Computed values

rVV10 gives 2H-NbS2 (space group P63/mmc) a volume of 20.2 Å³/atom.
vdW-DF-C09 gives AlB2 (aluminum diboride) (space group P6/mmm, no. 191) a volume of 8.6 Å³/atom.
GFN1-xTB (tight binding) gives ordered Ge0.5Si4.5C (space group P3m1, no. 156) a volume of 18.7 Å³/atom.
WC gives rock salt yttrium arsenide (space group Fm-3m, no. 225) a volume of 23.8 Å³/atom. When it is measured, the volume is 24.21 Å³/atom (diffraction).
DFT-LDA gives ScAgF4 (space group P4/mmm, no. 123) (at 8 GPa) a volume of 14.5 Å³/atom.
DFT (PBE) predicts that Al3NPAs (space group P3m1, no. 156) (+2% biaxial strain in the (0001) plane) has a volume of 18.5 Å³/atom.
SevenNet-l3i5 (machine-learned potential) predicts that α-gallium oxide has a volume of 10.1 Å³/atom. Experiment gives Ga2O3 (C2/m) a volume of 10.44 Å³/atom (273 K, diffraction).
DFT (PBEsol) gives Cs4HgNi3F12 (space group R-3m) a volume of 16.8 Å³/atom.
MACE-MPA-0 (machine-learned potential) predicts that γ-FeTiH2 (space group Cmmm, no. 65) (started as Cmmm) has a volume of 7.4 Å³/atom. Measurements on FeTiH2 (P2/m) find a volume of 7.78 Å³/atom (diffraction).
PBE+D3(BJ) gives demicheleite-(Br) (bismuth sulfobromide) (-1% biaxial strain in the (010) plane) a volume of 26.4 Å³/atom. When unstrained BiSBr (Pnma) is measured, the volume is 26.00 Å³/atom (diffraction).
DFT (PBE) predicts that Mn3Co4Fe7 (space group P4/mmm, no. 123) has a volume of 11.4 Å³/atom.
DFT (PBEsol) predicts that cotunnite (lead chloride) (space group Pnma, no. 62) has a volume of 25.5 Å³/atom. In experiments on it, the volume is 25.91 Å³/atom (diffraction).
Tersoff (force field) predicts that ordered Si0.5Ge0.5 (space group Pnma, no. 62) (+1% uniaxial strain along [010]) has a volume of 21.4 Å³/atom.
r2SCAN meta-GGA gives Y2GeSiO7 (space group Cm, no. 8) a volume of 13.6 Å³/atom.
DFT (PBE) predicts that VWO4 (space group Cmmm, no. 65) (+0.5% biaxial strain in the (010) plane) has a volume of 10.9 Å³/atom.
DFT (PBE) predicts that SrBiFeMnO6 (space group R3) has a volume of 12.1 Å³/atom.
PBE+U predicts that Li3VF6 (lithium hexafluorovanadate(III)) (space group P21/c, no. 14) has a volume of 10.6 Å³/atom. In experiments on Li3VF6 (C2/c), the volume is 10.46 Å³/atom (diffraction).
DFT (PBEsol) gives PbSi2CGe2 (space group P3m1, no. 156) a volume of 20.2 Å³/atom.
DFT (PBE) gives ordered W0.5Mo0.5 (space group Cmme, no. 67) a volume of 16.1 Å³/atom.
MACE-MPA-0 (machine-learned potential) gives collinsite (MgCa2H4P2O10) a volume of 10.2 Å³/atom. Experimentally, it has a volume of 9.77 Å³/atom (diffraction).
rigid-ion Morse (force field) predicts that SnZnCu2O4 (space group P-3m1, no. 164) (+2.25% biaxial strain in the (0001) plane) has a volume of 13.7 Å³/atom.
SevenNet-0 (machine-learned potential) gives SnHfZn2O6 (space group R3, no. 146) a volume of 11.8 Å³/atom.
PET-OMat-S (machine-learned potential) predicts that K4ZnSb2 (space group C2221) has a volume of 40.4 Å³/atom.
SevenNet-0+D3(BJ) (machine-learned potential) predicts that ordered WSe1.25Te0.75 (space group Cm, no. 8) has a volume of 22.1 Å³/atom.
DFT (PBEsol) gives Ga2RhRu (space group Fm-3m, no. 225) a volume of 13.4 Å³/atom.
DFT (PBEsol) gives HgMgSeTe (space group R3m, no. 160) (-4.5% uniaxial strain along [1-100]) a volume of 30.0 Å³/atom.
DFT (PBE) predicts that NiPtFeMn (space group Pmm2, no. 25) has a volume of 13.2 Å³/atom.
PET-MAD-S 1.6 (machine-learned potential) gives simple cubic bismuth (at 1 GPa) a volume of 33.7 Å³/atom. In the lab, Bi (R-3m) at ambient pressure shows a volume of 35.07 Å³/atom (78 K, diffraction).
vdW-DF-cx gives PbHgTe2 (space group R-3m) (at 1 GPa) a volume of 30.1 Å³/atom.
DFT (PBEsol) gives ordered AlAs0.5P0.5 (space group R3m, no. 160) (+1.5% biaxial strain in the (11-20) plane) a volume of 22.1 Å³/atom.
PET-MAD-S 1.6 (machine-learned potential) gives Y3GeF5 (space group P-62m, no. 189) a volume of 17.6 Å³/atom.
PBEsol+D3(BJ) predicts that Al (space group Fm-3m) (+1% biaxial strain in the (001) plane) has a volume of 15.8 Å³/atom. Experiment gives unstrained Al (Fm-3m) a volume of 16.41 Å³/atom (diffraction).